Simulation summary

Q: What does GFN1-xTB (tight binding) give for zinc blende AlAs (#216)?
A: The atomic volume is 22 Å³/atom.
Experimentally, it has a volume of 22.67 Å³/atom (diffraction).

Task: estimate the PET-OMat-S (machine-learned potential) result for GeO6Si2 (#21) (-1% (001) biaxial strain).
Answer: atomic volume 15 Å³/atom

Q: What does PET-OMAD-S+D3(BJ) (machine-learned potential) give for mercury zinc selenide (HgZnSe2) (#156) (ordered P3m1 structure with 25% unlike-atom pairs)?
A: The atomic volume is 25 Å³/atom.

Task: estimate the DFT-PBEsol result for the Mn-Fe-Ga compound MnFeGa (#194).
Answer: atomic volume 12 Å³/atom

Task: estimate the PET-MAD-S 1.6 (machine-learned potential) result for In2SbAs (P-4m2).
Answer: atomic volume 32 Å³/atom

Q: What does PET-OMat-S (machine-learned potential) give for cadmium manganese oxide (Cd2Mn3O8) (#12) (-1.5% (010) biaxial strain)?
A: The atomic volume is 12 Å³/atom.
In the lab, unstrained Cd2Mn3O8 (C2/m) shows a volume of 11.22 Å³/atom (diffraction).

Task: estimate the DFT (LDA) result for CNNbV (#156) (+3% (0001) biaxial strain).
Answer: atomic volume 10 Å³/atom

Q: What does PET-OMat-S (machine-learned potential) give for hafnium oxide (HfO2) (#29)?
A: The atomic volume is 11 Å³/atom.
Experiment gives HfO2 (P21/c) a volume of 11.53 Å³/atom (diffraction).

Task: estimate the PET-OMat-S (machine-learned potential) result for CoGeNiSi (#4).
Answer: atomic volume 12 Å³/atom

Task: estimate the PET-MAD-S 1.6 (machine-learned potential) result for gold scandium selenide (AuScSe2) (#141).
Answer: atomic volume 22 Å³/atom

Q: What does DFT-PBE give for the Ag-Sn compound Ag2Sn3 (#164) (-2% [11-20] uniaxial strain)?
A: The atomic volume is 25 Å³/atom.

Q: What does DFT-PBE give for rhenium molybdenum oxide (ReMoO6) (#129) (-1.5% (001) biaxial strain)?
A: The atomic volume is 14 Å³/atom.